Na2Ta4O11 (R-3c) by HSE06+D3 → cell volume per atom 11.7 A^3/atom; vs measured: volume = 11.92 Å³/atom (293 K, diffraction)
TmAu3 (Pmmn, #59) by SCAN → ΔEf -0.87 eV/atom